First-principles data

Q: What does LDA give for Mg2AgCd in Fm-3m (-2% strain applied along the [111] axis)?
A: The atomic volume is 17.9 Å^3/atom.

Task: estimate the MACE-MPA-0 (machine-learned potential) result for zinc-blende CdSe in F-43m.
Answer: atomic volume 30.3 Å^3/atom
In experiments on CdSe (P63mc), the volume is 28.05 Å³/atom (diffraction).

Task: estimate the PBEsol result for ordered Sn0.625Si0.375 in P1 (-1.6% biaxial strain parallel to (001)).
Answer: average DOS within approximately ±0.2 eV of the Fermi level 0.291 states/eV per atom, energy difference ΔE with respect to the unstrained lattice 4.004 meV atom⁻¹ and average in-plane stress (tensile positive) -1.583 GPa

Q: What does PBE+U give for Ca3CoNb2O9 in P1?
A: The atomic volume is 12.7 Å^3/atom.